Calculated properties

We ran MACE-MPA-0 (machine-learned potential) on chalcopyrite AgGaSe2 (I-42d) (at 3 GPa) (remark: without LO-TO splitting) and found that its top zone-centre optical mode is 239 cm-1. When AgGaSe2 (I-42d) at ambient pressure is measured, the highest zone-centre phonon is 252.1 cm⁻¹ (polarised infrared spectroscopy).

We ran r2SCAN+D3(BJ) on CoAsO4 (C2/m) (remark: without LO-TO splitting) and found that its top zone-centre optical mode is 689 cm-1.

We ran DFT-r2SCAN on SrCaBi2O6 (R3) (-0.75% biaxial strain in the (10-10) plane) (remark: without LO-TO splitting) and found that its top zone-centre optical mode is 618 cm-1.

We ran PET-OMAD-S (machine-learned potential) on K5AuI4 (C2/m) (remark: without LO-TO splitting) and found that its top zone-centre optical mode is 118 cm-1.